Calculated properties

B3LYP predicts that YCl3 (space group C2/m) (remark: it relaxed far from the starting structure) has an average volume per atom of 52 Å³/atom. Measurements on it find a volume of 31.05 Å³/atom (diffraction). AM05 predicts that Heusler Ru2MnSi has an average volume per atom of 12 Å³/atom. r2SCAN0 gives Cs2Cd3Te4 (space group Ibam) an average volume per atom of 39 Å³/atom. Experimentally, Cs2Cd3Te4 (Ibam) has a volume of 37.08 Å³/atom (diffraction). DFT-PBEsol gives IrSi3 (space group P63mc) an average volume per atom of 15 Å³/atom. In the lab, it shows a volume of 13.57 Å³/atom (diffraction). rVV10 gives RhSn2 (space group I4/mcm) an average volume per atom of 21 Å³/atom. Experiment gives it a volume of 19.37 Å³/atom (diffraction). revPBE gives Eu9MgB20O41S2 (space group P63/m) an average volume per atom of 11 Å³/atom. revPBE gives KSbSe2 (space group P-1) an average volume per atom of 38 Å³/atom. In the lab, it shows a volume of 30.48 Å³/atom (diffraction). HSE06+D3 predicts that B2 YIr (space group Pm-3m) has an average volume per atom of 19 Å³/atom. In the lab, it shows a volume of 19.65 Å³/atom (diffraction). OFR2 gives Pt (space group Fm-3m) an average volume per atom of 15 Å³/atom. As measured, Pt (Fm-3m) has a volume of 15.08 Å³/atom (diffraction). rev-vdW-DF2 gives Ba3Zr2S7 (space group P42/mnm) an average volume per atom of 26 Å³/atom. In experiments on Ba3Zr2S7 (P42/mnm), the volume is 26.32 Å³/atom (153 K, diffraction). BEEF-vdW gives B20 ReSi an average volume per atom of 14 Å³/atom. When it is measured, the volume is 13.61 Å³/atom (diffraction). vdW-DF2 predicts that CaZn2P2 (space group P-3m1) has an average volume per atom of 21 Å³/atom. Experiment gives it a volume of 19.31 Å³/atom (diffraction). BLYP predicts that Nb2C (space group Pnma) has an average volume per atom of 15 Å³/atom. PBE0 gives HgF (space group I4/mmm) an average volume per atom of 20 Å³/atom. Experiment gives it a volume of 18.25 Å³/atom (diffraction). optB86b-vdW gives L12 YPd3 (space group Pm-3m) an average volume per atom of 17 Å³/atom. In experiments on it, the volume is 16.83 Å³/atom (diffraction). vdW-DF2 predicts that D022 VAl3 has an average volume per atom of 15 Å³/atom. PBE0 gives A15 V3Sn an average volume per atom of 16 Å³/atom. When it is measured, the volume is 14.99 Å³/atom (diffraction). hybrid DFT (HSE06) predicts that ErAu (space group Pm-3m) has an average volume per atom of 22 Å³/atom. As measured, it has a volume of 21.94 Å³/atom (diffraction). MS2 gives chalcopyrite AgFeSe2 an average volume per atom of 23 Å³/atom. PET-OMATPES (a learned potential that was trained on r2SCAN), at its own relaxed structure and not DFT's predicts that B2 RuAl (space group Pm-3m) has an average volume per atom of 13 Å³/atom. Experimentally, it has a volume of 13.39 Å³/atom (diffraction). vdW-DF3-opt2 predicts that yellow-phase CsSnI3 (space group Pnma) has an average volume per atom of 43 Å³/atom. Experimentally, it has a volume of 43.59 Å³/atom (300 K, diffraction). DFT (r2SCAN) predicts that B1 CaSe has an average volume per atom of 26 Å³/atom. RPBE predicts that V2GeC (space group P63/mmc) has an average volume per atom of 12 Å³/atom. vdW-DF-cx gives B20 PtAl (space group P213) an average volume per atom of 15 Å³/atom. DFT (r2SCAN) gives K2PdSe10 (space group Pbam) an average volume per atom of 30 Å³/atom. vdW-DF2 gives tetragonal GdC2 an average volume per atom of 16 Å³/atom. vdW-DF2 predicts that matlockite-type SrClF (space group P4/nmm) has an average volume per atom of 21 Å³/atom. In the lab, SrClF (P4/nmm) shows a volume of 19.74 Å³/atom (diffraction). rVV10 gives CoBr2 (space group P-3m1) an average volume per atom of 25 Å³/atom. BLYP predicts that HgTe (space group F-43m) has an average volume per atom of 40 Å³/atom. Experiment gives HgTe (F-43m) a volume of 33.70 Å³/atom (diffraction). DFT-PBEsol predicts that hexagonal FeGe (space group P6/mmm) has an average volume per atom of 14 Å³/atom. When FeGe (P213) is measured, the volume is 12.89 Å³/atom (diffraction). BEEF-vdW predicts that MgCu2 (space group Fd-3m) has an average volume per atom of 15 Å³/atom. Measurements on it find a volume of 14.42 Å³/atom (diffraction). vdW-DF2 predicts that K3Cu3Th2S7 (space group Cmcm) has an average volume per atom of 25 Å³/atom. In experiments on K3Cu3Th2S7 (Pbcn), the volume is 23.32 Å³/atom (273 K, diffraction).